First-principles data

crystal  symmetry  case  theory  result  measured
ordered In<sub>0.5</sub>Ga<sub>0.5</sub>P<sub>0.5</sub>Sb<sub>0.5</sub>  P3m1, No. 156  -  GGA-PBEsol  cell volume per atom 26.9 Å3/atom  -
NiSb  P6<sub>3</sub>/mmc, No. 194  in the unit cell of PdSb  r²SCAN  magnetization M 0.00 μ_B/atom  -
cubic double perovskite BiKRb<sub>2</sub>F<sub>6</sub>  -  -  GGA-PBE  calculated direct band gap 4.843 eV  -
Ni<sub>2</sub>Hf<sub>3</sub>Si<sub>3</sub>  Cmcm, No. 63  (001)-plane biaxial strain: -1%  GGA-PBEsol  density of states within about 0.4 eV of the Fermi energy 0.492 states/eV per atom; strain energy 3.587 meV atom⁻¹; average in-plane stress (tensile positive) -3.751 GPa  -
PtCs<sub>2</sub>C<sub>2</sub>  P-3m1, No. 164  -  r²SCAN  cell volume per atom 29.3 Å3/atom  volume = 28.71 Å³/atom (diffraction)
Pd<sub>5</sub>Co<sub>2</sub>Pt  Pm, No. 6  -  EAM (force field)  bulk modulus B<sub>0</sub> 208 GPa  -
Al<sub>4</sub>NiPt<sub>3</sub>  R3, No. 146  (0001)-plane biaxial strain: -2.4%  MACE-MPA-0 (machine-learned potential)  strain energy 16.74 meV atom⁻¹; average in-plane stress (tensile positive) -8.088 GPa  -
OsNa<sub>2</sub>Se<sub>4</sub>  P-62m, No. 189  -  r²SCAN+rVV10  density of states within about 0.4 eV of the Fermi energy 0.698 states/eV per atom  -